Computed values

## α-ZrNCl (Pmmn)
HSE06 hybrid DFT results
computed bandgap: 2.91 eV
observed: ZrNCl (R-3m): band gap 2.5 eV

## RhIr2Te4Se2 (C2/m)
GGA-PBEsol results
computed bandgap: 0.00 eV

## SrAgGe (No. 62)
GGA-PBE results
computed bandgap: 0.00 eV

## ThN2H2 (Pa-3)
HSE06 hybrid DFT results
computed bandgap: 4.30 eV

## KInO2 (No. 166)
HSE06 hybrid DFT results
computed bandgap: 3.67 eV

## NdPtSi (No. 109)
r2SCAN meta-GGA results
remark: 4f levels left out
computed bandgap: 0.00 eV

## Cs2LiScI6 (No. 164)
HSE06 hybrid DFT results
computed bandgap: 3.27 eV

## α-GeTe (No. 160)
HSE06 hybrid DFT results
computed bandgap: 0.72 eV
observed: optical gap 0.8 eV (crystalline, approximate absorption edge, probably Burstein-shifted above the true gap)